Q: What does DFT (LDA) give for orthorhombic InGa4P2As3 (space group Imm2) ((001)-plane biaxial strain: -4.5%, cell clamped out of plane)?
A: The theoretical direct band gap is 1.077 eV.

Q: What does DFT (r2SCAN) give for tetragonal Ba3Bi2S7 (space group I4/mmm)?
A: The mass density is 4.980 g/cm³, the mean nearest-neighbour (NN) spacing is 2.768 Å, the length of lattice vector a is 5.200 Å, the lattice parameter c is 26.00 Å and the S-site bond distance averaged over the first neighbor shell is 2.627 Å.

Q: What does DFT (PBEsol) give for trigonal GaAlP2 (space group P3m1) ((0001)-plane biaxial strain: +2%)?
A: The length of lattice vector a is 3.923 Å, the lattice parameter c is 6.278 Å, the mass density is 3.149 g/cm³, the mean nearest-neighbour (NN) spacing is 2.376 Å, the d_min(Ga–first shell) is 2.371 Å and the longest Ga–neighbour distance in the first coordination sphere is 2.392 Å.

Q: What does DFT (PBEsol) give for monoclinic Cu3POSe3 (space group Cm)?
A: The E_f is -0.34 eV atom⁻¹.

Task: estimate the GFN1-xTB (tight binding) result for tetragonal SnGe7C2 (space group I-4m2) (+0.75% [100] uniaxial strain).
Answer: DOS near EF (about ±0.2 eV) 0.199 states/eV per atom, E(ε) − E(0) -0.230 meV per atom and uniaxial stress σ (positive in tension) -0.059 GPa

Task: estimate the DFT (PBEsol) result for TaNb3Ni8 (space group P3m1) (+1% biaxial strain in the (10-10) plane).
Answer: volume per atom 12.6 Å^3/atom

Q: What does SevenNet-l3i5 (machine-learned potential) give for cubic LuCu6N8 (space group Fm-3m) (remark: without LO-TO splitting)?
A: The highest optical phonon frequency at Γ is 582 cm^-1.

Task: estimate the r2SCANh result for NaTaF6 (space group P42/mcm) (+2.25% shear strain between [001] and [110]).
Answer: theoretical direct band gap 7.973 eV

Task: estimate the HSEsol result for tetragonal dimercury diiodide (HgI) (space group I4/mmm).
Answer: theoretical band gap 2.48 eV
Experiment gives it a band gap of 2.37 eV (at 300 K, by optical absorption, on a single crystal).

Task: estimate the DFT (r2SCAN) result for Ti6MnCo (space group I4/mmm) (at 3 GPa).
Answer: DOS near EF (about ±0.2 eV) 1.076 states/eV per atom

Q: What does PET-MAD-S 1.6 (machine-learned potential) give for SrAg2Al2 (space group P4/nmm)?
A: The lowest ω_opt(Γ) (< 0 if imaginary) is 63.21 cm^-1.

Task: estimate the DFT (r2SCAN) result for Sb4SeTe5 (space group Imm2).
Answer: longest Se–neighbour distance in the first coordination sphere 3.230 Å